compound  symmetry  system  method  remark  result  experimental value
KGeTaO5  C2/c, monoclinic  -  MACE-MPA-0 (machine-learned potential)  -  G_VRH 45.25 GPa; Young's modulus E in the Hill approximation 119.1 GPa; Poisson's ratio (Hill) 0.317; isotropic aggregate VP 5.582 km/s; polycrystalline shear wave velocity 2.893 km/s; Debye temperature derived from elastic moduli 397.1 K  -
B2 CoFe  Pm-3m  +2.4% biaxial strain in the (110) plane, other dimensions held  rev-vdW-DF2  -  DOS near EF (about ±0.2 eV) 0.857 states/eV per atom; average electron speed at the Fermi level 3.468 10⁵ m/s; spin polarization ratio near the Fermi energy -62.65 %; maximum local spin moment 2.763 μB; total energy per atom referenced to zero strain 18.41 meV per atom; mean in-plane normal stress in the tension-positive convention 10.36 GPa  unstrained CoFe (ordered CsCl type, Pm-3m): ordered moment 3.05 μB (for Fe, approximate)
AgRb3I2  Immm, orthorhombic  -  PET-MAD-S 1.6 (machine-learned potential)  -  lowest zone-center optical phonon frequency (negative if imaginary) 24.81 cm⁻¹  -
Cu3AsSe4  I-42m, tetragonal  strained +3% in shear between [110] and [001]  hybrid DFT (HSE06)  doubtful  theoretical lowest direct bandgap 0.363 eV  unstrained Cu3AsSe4 (I-42m): band gap 0.88 eV (298 K)
Sn3S2Se4  P-3m1, trigonal  biaxially strained by +1.5% in the (0001) plane  PET-OMAD-S+D3(BJ) (machine-learned potential)  doubtful: it relaxed to a cell whose proportions differ from the given one's by over 8%  lowest zone-center optical phonon frequency (negative if imaginary) 34.76 cm⁻¹  -
MgHg2Zn3Se6  P3m1  -  PET-OMAD-S+D3(BJ) (machine-learned potential)  -  G_VRH 16.79 GPa; Young's modulus E in the Hill approximation 45.95 GPa; elastic constant C11 79.51 GPa; elastic constant C12 48.99 GPa; elastic constant C13 41.01 GPa; elastic constant C33 104.8 GPa  -
BiAlZnS  R3m, rhombohedral  -  r2SCAN+D3(BJ)  -  DOS near EF (about ±0.2 eV) 0.051 states/eV per atom  -
ordered In0.25Al0.75As  R3m, rhombohedral  -  DFT (PBEsol)  -  lowest zone-center optical phonon frequency (negative if imaginary) 42.24 cm⁻¹; lattice thermal conductivity at room temperature, averaged over x, y and z 20.64 W/m·K; phonon thermal conductivity perpendicular to the c-axis at room temperature 25.60 W/m·K; average κL at room temperature (isotopically pure) 20.66 W/m·K  -
CrB-type VB  Cmcm  +1.2% biaxial strain in the (100) plane  optB88-vdW  -  lowest zone-center optical phonon frequency (negative if imaginary) 257.9 cm⁻¹  -
ordered In0.5Ga0.25Al0.25As  R3m, rhombohedral  fixed In2GaAlP4 cell  hybrid DFT (HSE06)  -  theoretical bandgap energy 1.33 eV  -
YAcRb2Te3S  Pm, monoclinic  -  DFT (PBEsol)  -  low-frequency dielectric constant 13.9  -
Zn2Mg2Ba  C2/m, monoclinic  -  DFT (PBEsol)  -  electron-phonon resistivity at 300 K 36.7 uOhm cm  -
Ca3GeO  Imma, orthorhombic  fixed Ca3SiO cell  hybrid DFT (HSE06)  -  theoretical bandgap energy 0.60 eV  Ca3GeO (Imma): optical gap 0.8 eV (from a Tauc plot for a direct gap, at room temperature, by diffuse reflectance, on a pressed powder)
Ti5Mo4Al  P4/mmm  -  MACE-MPA-0 (machine-learned potential)  without LO-TO splitting  ω_max(Γ) 279 cm⁻¹  -
molybdenum (Mo)  R-3m, rhombohedral  -  HISS  -  theoretical bandgap energy 0.00 eV  Mo (Im-3m): band gap 0 eV (a metal, no gap)
ordered MgZn0.25Cd0.75In  P-43m, cubic  -  PET-OMAD-S (machine-learned potential)  -  formation energy per atom -0.03 eV/atom  -
CoPdO2 delafossite  -  uniaxial [0001] strain of +1%  DFT (r2SCAN)  without LO-TO splitting  ω_max(Γ) 699 cm⁻¹  unstrained CoPdO2 (delafossite, R-3m): highest zone-centre phonon 730 cm⁻¹ (single crystal)
RuTaZr  I4mm, tetragonal  -  WC  -  DOS near EF (about ±0.2 eV) 0.418 states/eV per atom; average electron speed at the Fermi level 5.449 10⁵ m/s  -
infinite-layer CuCaO2  -  uniaxial [110] strain of +1.5%  DFT (PBEsol)  -  lowest zone-center optical phonon frequency (negative if imaginary) 115.9 cm⁻¹  -
rhombohedral divanadium trioxide  -  uniaxial [0001] strain of +0.8%  hybrid DFT (HSE06)  -  maximum local spin moment 1.675 μB; total energy per atom referenced to zero strain 0.584 meV per atom; uniaxial normal stress (compression negative) 2.220 GPa  unstrained V2O3 (R-3c): ordered moment 1.2 μB (for V)
Ge4S7Te  Pm  -  r2SCAN+D3(BJ)  -  lowest zone-center optical phonon frequency (negative if imaginary) 23.30 cm⁻¹  -
VW3Hf2C6  P3m1, trigonal  -  BLYP  -  DOS near EF (about ±0.4 eV) 0.414 states/eV per atom  -
manganese tetraboride (MnB4)  Pnnm, orthorhombic  -  rVV10  -  magnetic moment 0.11 μB/atom  -
ordered In0.75Ga0.25P0.5Sb0.5  R3m, rhombohedral  biaxially strained by +3.6% in the (0001) plane  DFT (PBEsol)  -  DOS near EF (about ±0.2 eV) 0.047 states/eV per atom; total energy per atom referenced to zero strain 24.13 meV per atom; mean in-plane normal stress in the tension-positive convention 3.580 GPa  -